{"compound": "ZnxMg1−xGeAs2 (x = 0.25)", "space_group": "I-42d, no. 122", "system": "random alloy", "method": "r2SCAN meta-GGA", "average volume per atom [Å3/atom]": 24}
{"compound": "C8H6CdClN3O3S", "space_group": "P21", "method": "r2SCAN+rVV10", "average volume per atom [Å3/atom]": 11, "measured": "volume 11.54 Å³/atom (100 K, diffraction)"}